Within PBEsol, NaFeO2 in C2/m (uniaxially strained by -2% along [001]) is found to have a highest spin moment of any atom of 3.621 μ_B, an E_strain of 2.422 meV/atom and a uniaxial stress (tension positive) of -3.503 GPa. Measurements on unstrained NaFeO2 (β, Pna21) find an ordered moment of 4.2 μB (for Fe, 290 K).

Within PBE+U, NaZnVF6 in P42nm is found to have a highest spin moment of any atom of 1.900 μ_B.

Within PBEsol, gamma-Ni2SiO4 (magnetic ordering: ferromagnetic) is found to have a highest spin moment of any atom of 1.591 μ_B. Measurements on Ni2SiO4 (Pnma) find an ordered moment of 2.08 μB (for Ni, the larger of two sites' moments, at 2 K, by neutron diffraction, on a powder).

Within r²SCAN, MnFe2Al in I4/mmm (+1.5% equibiaxial strain in (100)) is found to have a highest spin moment of any atom of 3.581 μ_B.

Within PBE, CuWO4 in P-1 (+3% biaxial strain in (010), no Poisson relaxation) is found to have a highest spin moment of any atom of 0.608 μ_B, an E_strain of 12.93 meV/atom and a ⟨σ∥⟩ (tension positive) of 5.799 GPa. As measured, unstrained CuWO4 (P-1) has an ordered moment of 0.67 μB (for Cu).

Within r²SCAN, VCr2AlO6 in R3 (remark: not the ground state) is found to have a highest spin moment of any atom of 2.475 μ_B.

Within LDA+U, CuH4VO4 in P-1 is found to have a highest spin moment of any atom of 1.886 μ_B.

Within PBE, Sb2RuAlO6 in C2/m (under 12 GPa pressure) (remark: doubtful) is found to have a highest spin moment of any atom of 0.422 μ_B.

Gd2Fe3Si6 in Cmmm was studied in PBE+U, where its highest spin moment of any atom equals 6.900 μ_B.

Within r²SCAN, Sr2TiMnO6 in Fm-3m is found to have a highest spin moment of any atom of 2.686 μ_B.

Within LDA, MnNiCl2I2 in Cm (uniaxially strained by +1.6% along [001]) is found to have a highest spin moment of any atom of 4.363 μ_B, an E_strain of 1.110 meV/atom and a uniaxial stress (tension positive) of 0.963 GPa.

Within r²SCAN, BaV3O8 in P21/m is found to have a highest spin moment of any atom of 0.950 μ_B.

Within r²SCAN, SrBi2Fe2O7 in R32 is found to have a highest spin moment of any atom of 3.930 μ_B.

wolframite-type NiWO4 (uniaxially strained by +2% along [100]) was studied in r²SCAN (remark: not the ground state), where its highest spin moment of any atom equals 1.651 μ_B, its E_strain equals 2.163 meV/atom and its uniaxial stress (tension positive) equals 3.300 GPa. In the lab, NiWO4 (P2/c) shows an ordered moment of 2.25 μB (for Ni, by neutron diffraction, on a single crystal).

NaFe4As12 in Im-3 was studied in PBE, where its highest spin moment of any atom equals 0.720 μ_B.

Within r²SCAN, NaMn3Co4O12 in Im-3 is found to have a highest spin moment of any atom of 3.770 μ_B.

K3Mo2Cl9 in P63/mmc (+3.6% equibiaxial strain in (0001)) was studied in PBE, where its highest spin moment of any atom equals 1.613 μ_B, its E_strain equals 4.145 meV/atom and its ⟨σ∥⟩ (tension positive) equals 0.731 GPa.

Within revPBE, InVP2Cl2 in Pm (+1% equibiaxial strain in (100)) is found to have a highest spin moment of any atom of 1.730 μ_B.

La6Fe6P17 in I-43m was studied in PBE, where its highest spin moment of any atom equals 0.810 μ_B.

Mn2AsCl in P4mm (+2.4% equibiaxial strain in (001)) was studied in PBEsol+SOC, where its highest spin moment of any atom equals 3.590 μ_B.

LiV3O2F6 in P21/c was studied in r²SCAN, where its highest spin moment of any atom equals 1.950 μ_B.

BiFeO3 in R3m was studied in LDA, where its highest spin moment of any atom equals 3.678 μ_B. In the lab, BiFeO3 (R3c) shows an ordered moment of 3.8 μB (for Fe, approximate).

Within LDA, CsMnI3 in P63/mmc (sheared by +3.6% between the [1-100] and [0001] axes) is found to have a highest spin moment of any atom of 4.202 μ_B, an E_strain of 0.725 meV/atom and a shearing stress (τ) of 0.195 GPa. Measurements on unstrained CsMnI3 (P63/mmc) find an ordered moment of 3.7 μB (powder, for Mn, neutron diffraction).

BaRuO2S in P4/mmm was studied in PBE (remark: doubtful), where its highest spin moment of any atom equals 1.400 μ_B.

Within PBEsol, Li2MnF5 in C2/c (uniaxially strained by +2% along [010]) (remark: not the ground state) is found to have a highest spin moment of any atom of 3.153 μ_B, an E_strain of 0.990 meV/atom and a uniaxial stress (tension positive) of 1.544 GPa.

RbLaMn4As4 in C2/m (sheared by +2.25% between the [010] and [001] axes) was studied in PBE, where its highest spin moment of any atom equals 3.445 μ_B, its E_strain equals 1.137 meV/atom and its shearing stress (τ) equals 0.759 GPa.

NbMnAs5 in Pnma was studied in PBE, where its highest spin moment of any atom equals 2.800 μ_B.

Within r²SCAN, zinc-blende MnSe in F-43m (remark: not the ground state) is found to have a highest spin moment of any atom of 4.492 μ_B.

Within revPBE+U, MnS in R-3m (uniaxially strained by +0.8% along [0001]) is found to have a highest spin moment of any atom of 4.517 μ_B. When unstrained MnS (α, Fm-3m) is measured, the ordered moment is 5 μB (for Mn, low temperature, neutron diffraction).

Within TPSS, Mn3TeO6 in R-3 (remark: not the ground state) is found to have a highest spin moment of any atom of 4.446 μ_B.

murashkoite (FeP) (+4.5% equibiaxial strain in (001)) was studied in PBEsol, where its highest spin moment of any atom equals 0.693 μ_B, its E_strain equals 52.72 meV/atom and its ⟨σ∥⟩ (tension positive) equals 15.83 GPa. Experimentally, unstrained FeP (MnP-type orthorhombic, helimagnetic, Pnma) has an ordered moment of 0.37 μB (for Fe, neutron diffraction).

Within PBE+U, Ca2Fe2GeO7 in P-421m is found to have a highest spin moment of any atom of 4.170 μ_B.